Simulation summary

Compound & Space group & System & Functional & Volume per atom [A^3/atom] & experimental value \\
\hline
ordered W$_{0.75}$Mo$_{0.25}$S$_2$ & Imm2, #44 & +2% biaxial strain parallel to (010) & PBE+D3(BJ) & 18.0 & - \\
WGeSi & Cm, #8 & - & PET-OMat-S (machine-learned potential) & 14.5 & - \\
GeGa$_2$Te$_4$ & R-3m, #166 & at p = 4.5 GPa & r2SCAN+D3(BJ) & 24.4 & - \\
KNi$_2$ZnF$_7$ & Imma, #74 & - & PBE+U & 12.9 & - \\
PdCd & P-6m2, #187 & - & r2SCAN meta-GGA & 17.4 & PdCd (P4/mmm): volume = 16.64 Å³/atom (diffraction) \\
PrNbNi$_{11}$ & Imm2, #44 & - & DFT (PBE) & 12.8 & - \\
SiGe & P21/m & +2.4% biaxial strain in the (001) plane & r2SCAN meta-GGA & 22.3 & - \\
Nb & Im-3m & - & DFT (PBEsol) & 17.5 & volume = 18.56 Å³/atom (diffraction) \\